At the DFT-r2SCAN level, Sr2Sb2O5 in Pnma, #62 shows an electron band mass of 0.58 mₑ.
According to DFT-r2SCAN, GaSiF5 in Immm, #71 has a Ga 4s orbital occupancy per atom of 1.9, an occupied Ga 4s band center relative to the valence band maximum of -1.23 eV, a Ga 4p orbital occupancy per atom of 0.4, an occupied Ga 4p band center relative to the valence band maximum of -4.46 eV, a Si 3p orbital occupancy per atom of 0.7 and an occupied Si 3p band center relative to the valence band maximum of -6.56 eV.
According to DFT-r2SCAN, TaAgAu4 in P4/mmm, #123 has a zz component of the Ta electric-field-gradient tensor in its principal axis system of 12.0 ×10²¹ V/m², an EFG asymmetry parameter η at the Ta site of 0.00, a magnitude of the Ta quadrupole coupling constant of 923 MHz, a highest pure quadrupole resonance frequency of tantalum of 198 MHz, a zz component of the Ag electric-field-gradient tensor in its principal axis system of -1.93 ×10²¹ V/m² and an EFG asymmetry parameter η at the Ag site of 0.00.
According to DFT-r2SCAN, LaPO4 in I41/a has an average QTAIM charge of La of 2.32 e, an average QTAIM charge of P of 3.88 e and an average QTAIM charge of O of -1.55 e.
According to r2SCAN+U, Ba2LaWO6 in P21/c, #14 has a mean atomic spin moment of tungsten including its induced spin density of 1 μB.
According to DFT-r2SCAN, Y5CuPb3 in P63/mcm, #193 has a Fermi-level DOS including spin-orbit effects of 0.68 per eV per atom.
According to DFT-HSE06, Cs2V3MoF12 in R-3m, #166 has a computed energy band gap of 0.00 eV.
At the DFT-r2SCAN level, ScAg8In2 in C2/m, #12 shows a Sc 3d projected DOS at the Fermi level (states/eV per Sc atom) of 0.97, an Ag 4d projected DOS at the Fermi level (states/eV per Ag atom) of 0.047, an In 5s projected DOS at the Fermi level (states/eV per In atom) of 0.10 and an In 5p projected DOS at the Fermi level (states/eV per In atom) of 0.49.
According to DFT-r2SCAN, Pr7Pt3 in P63mc, #186 has a formation energy per atom of -0.79 eV/atom.
At the DFT-r2SCAN level, NbVMo in I4mm shows an interband part of Im ε(ω) at a photon energy of 0.5 eV of 86, an interband part of Im ε(ω) at a photon energy of 0.75 eV of 57, an interband part of Im ε(ω) at a photon energy of 1 eV of 58, an interband part of Im ε(ω) at a photon energy of 1.25 eV of 36, an interband part of Im ε(ω) at a photon energy of 1.5 eV of 31 and an interband part of Im ε(ω) at a photon energy of 2 eV of 30.
According to DFT-r2SCAN, V6CrMn2 in C2/m, #12 has a total magnetic moment per atom of 0.00 μB/atom.
At the DFT-r2SCAN level, LiIrGa2 in Fm-3m (remark: metallic, and in good metals electrons carry most of the heat) shows a carrier thermal conductivity at room temperature according to the Wiedemann–Franz law of 40 W/(m·K), a Pugh's ductility index (B/G) of 3.33, a longitudinal sound velocity of 4.40 km/s, a transverse sound velocity of 2.04 km/s, an average acoustic velocity of 2.30 km/s, a Θ_D of 286 K and a minimum phonon thermal conductivity of 0.82 W/(m·K). Experiment gives it a Debye temperature of 277 K (polycrystal, calorimetric, T³ term of the low-temperature heat capacity).
At the r2SCAN+U level, NiSc2SnO6 in R3 shows a Sn 5p orbital occupancy per atom of 0.9, an occupied Sn 5p band center relative to the valence band maximum of -3.82 eV, an O 2p orbital occupancy per atom of 5.1 and an occupied O 2p band center relative to the valence band maximum of -2.17 eV.
At the DFT-r2SCAN level, Co2PdSe4 in C2/m shows an unscreened Drude ħω_p of 3.35 eV, a minimum unscreened ħω_p over polarizations of 2.29 eV, a lowest plasmon energy of 20.83 eV, a plasmonic figure of merit −ε′/ε″ at 633 nm of 0.12, an absorptance averaged over the solar spectrum in the opaque limit of 46 % and a VLT (10 nm film) of 29 %.
At the r2SCAN+rVV10 level, Th2H2TeSe2 in R-3m, #166 shows a m_e* in the ab plane of 0.64 mₑ and an electron mass parallel to the c-axis of 0.95 mₑ.
At the DFT-r2SCAN level, Zr4AuAs in P4/mcc shows an ε_1 at 633 nm of -1.6 and an imaginary relative permittivity (2nk) at 633 nm of 25.
At the DFT-r2SCAN level, Sr3Ga8 in Immm, #71 shows an elastic modulus c44 of 35.9 GPa, an elastic modulus c55 of 47.0 GPa and an elastic modulus c66 of 33.2 GPa.
According to DFT-r2SCAN, Sc2Cu5Zn12 in R-3m, #166 has a plasma energy of 4.45 eV, a root mean square (RMS) electron velocity on the Fermi surface of 5.52 ×10⁵ m/s, a ρλ of 14.8 ×10⁻¹⁶ Ω m², a plasma frequency along the direction where it is lowest of 4.15 eV, a max. plasma freq. of 4.98 eV and a best-axis ρλ of 11.8 ×10⁻¹⁶ Ω m².
According to r2SCAN+rVV10 shifted to the HSE06 gap, AgSbS3 in R-3 has a long-wavelength refractive index of 3.09, an electronic contribution to the dielectric constant of 9.56, a n at 589 nm of 3.68, a zero-frequency electronic birefringence Δn(0) of 0.388, a birefringence (λ = 589 nm) of 0.407 and a threshold energy for direct absorption of 1 per micrometer of 1.11 eV.
According to r2SCAN+rVV10, C9H10N4O3 in P-1, #2 has an E(VB) − E(VB−1) of 0.01 eV.
At the DFT-r2SCAN level, CaMnIn5 in P4/mmm, #123 shows a calcium site moment of -0.03 μB and a manganese site moment of 3.82 μB.
According to DFT-r2SCAN, monoclinic Cu2SiS3 has an effective mass of holes at 8° to the ab-plane normal of 0.67 mₑ, a m*_h,b of 1.7 mₑ and a m_h at 8° to [100] of 2.9 mₑ.
At the DFT-r2SCAN level, Pt9Cu2Au in P4/mmm shows an average atomic basin volume of platinum from Bader analysis of 15.9 Å^3, an average atomic basin volume of copper from Bader analysis of 9.9 Å^3 and an average atomic basin volume of gold from Bader analysis of 15.4 Å^3.
At the DFT-r2SCAN level, Mg7Ag2In in P3m1 shows a zz component of the In electric-field-gradient tensor in its principal axis system of 6.06 ×10²¹ V/m², an EFG asymmetry parameter η at the In site of 0.00, a magnitude of the In quadrupole coupling constant of 113 MHz and a highest pure quadrupole resonance frequency of indium of 18.9 MHz.
According to DFT-r2SCAN, ScRhCuAu in Pmmm has an Au 5d orbital occupancy per atom of 9.6 and an occupied Au 5d band center relative to the Fermi level of -5.65 eV.
At the r2SCAN+U level, TlHg2UBr6 in Fm-3m shows a computed energy band gap of 1.04 eV.
According to r2SCAN+rVV10, Sr2(C2HO4)2(C2O4)·2H2O in P21/c, #14 has an electron density-of-states effective mass of 5.0 mₑ, a conduction band effective density of states N_c at room temperature of 2.8e+20 cm^-3, an energy offset of the second conduction band from the first of 0.00 eV, a hole effective mass of 7.7 mₑ, a hole DOS effective mass of 12 mₑ and a N_v at room temperature of 1e+21 cm^-3.
According to r2SCAN+rVV10, Tl3Bi3TiS8 in R-3m, #166 has an average QTAIM charge of Tl of 0.64 e, an average QTAIM charge of Bi of 1.37 e, an average QTAIM charge of Ti of 1.88 e and an average QTAIM charge of S of -0.99 e.
At the DFT-r2SCAN level, tetragonal Ba2YCu3O6 shows an electron density-of-states effective mass of 2.3 mₑ, a conduction band effective density of states N_c at room temperature of 8.9e+19 cm^-3, a CB1–CB2 separation within the CBM spin channel of 0.00 eV, a hole effective mass of 3.2 mₑ, a hole DOS effective mass of 9.4 mₑ and a N_v at room temperature of 7.3e+20 cm^-3.
At the r2SCAN+rVV10 level, Fr2RbTlCl6 in Fm-3m, #225 shows an electron band mass of 0.63 mₑ.
According to DFT-r2SCAN, La3Ga2Ge2 in C2/m, #12 has an average atomic basin volume of lanthanum from Bader analysis of 24.5 Å^3, an average atomic basin volume of gallium from Bader analysis of 22.6 Å^3 and an average atomic basin volume of germanium from Bader analysis of 31.5 Å^3.
According to DFT-r2SCAN, NaGdAs2O7 in C2, #5 has a gadolinium site moment of 6.85 μB.